bond-order (force field) predicts that Cd3SeTe2 in No. 44 (+1.5% equibiaxial strain in (010)) has an atomic volume of 32.3 Å³/atom.
DFT (PBEsol) predicts that HfTaGeO6 in No. 44 (under 5 GPa) has an atomic volume of 10.0 Å³/atom.
DFT (PBE) predicts that triclinic Mg2B2O5 has an atomic volume of 9.8 Å³/atom. When it is measured, the volume is 9.57 Å³/atom (diffraction).
r2SCAN meta-GGA gives β-PdCu an atomic volume of 13.4 Å³/atom. Experiment gives it a volume of 13.34 Å³/atom (diffraction).
DFT (PBEsol) gives GeSb2Te4 in No. 119 an atomic volume of 30.7 Å³/atom.
DFT (PBE) gives InGaAs2 in No. 156 an atomic volume of 26.7 Å³/atom.
SevenNet-l3i5 (machine-learned potential) predicts that In2GaSb3 in No. 156 has an atomic volume of 34.5 Å³/atom.
rev-vdW-DF2 gives GaAlB2P4 in No. 44 an atomic volume of 20.1 Å³/atom.
r2SCAN meta-GGA predicts that wolframite-type ScNbO4 in No. 13 (+2% equibiaxial strain in (001)) has an atomic volume of 12.0 Å³/atom.
Buckingham (force field) gives rutile TiO2 (-3% equibiaxial strain in (110)) an atomic volume of 9.6 Å³/atom. Experiment gives unstrained TiO2 (P42/mnm) a volume of 10.41 Å³/atom (diffraction).
r2SCAN meta-GGA gives BaLiTeF in No. 129 (-1.6% equibiaxial strain in (110)) an atomic volume of 24.3 Å³/atom.
DFT (PBE) gives Rh2Se3 in No. 167 (under 1.5 GPa) an atomic volume of 19.1 Å³/atom.